Computed values

trigonal AlGaInP3 [P3m1], (0001) in-plane biaxial strain of +2%, no out-of-plane cell relaxation; DFT-PBEsol; calculated band gap E_g 0.9 eV
orthorhombic AgRb2Sb [Cmcm], (100) in-plane biaxial strain of +1.6%, no out-of-plane cell relaxation; HSE06@PBE; calculated band gap E_g 1.8 eV
orthorhombic InNaS2 [Pna2_1]; DFT-PBE; reciprocal of the direction-averaged inverse hole effective mass 0.770 m₀
monoclinic Cs4As3Cl3 [Cm], (001) in-plane biaxial strain of +2%, no out-of-plane cell relaxation; HSE06@PBE; calculated E_g (direct) 1.032 eV
theta-alumina [C2/m], ε_biax = -2% in the (001) plane; rigid-ion Morse (force field); mean atomic volume 9 Å³ per atom [experiment: unstrained Al2O3 (C2/m): volume 9.37 Å³/atom (diffraction)]
alpha-tungsten carbide, shear strain of +1.2% between the [1-100] and [11-20] directions; SevenNet-0 (machine-learned potential); strain energy per atom 0.494 meV atom⁻¹; shearing stress 1.248 GPa
trigonal Mo2W2SSe7 [P3m1], ε_biax = -1.6% in the (0001) plane; GFN1-xTB (tight binding); m_e* 1.09 m₀
A15 AuTa3, ε_biax = -0.75% in the (001) plane; DFT (LDA); calculated band gap E_g 0.0 eV [experiment: unstrained AuTa3 (A15, Pm-3n): band gap 0 eV (a metal, no gap)]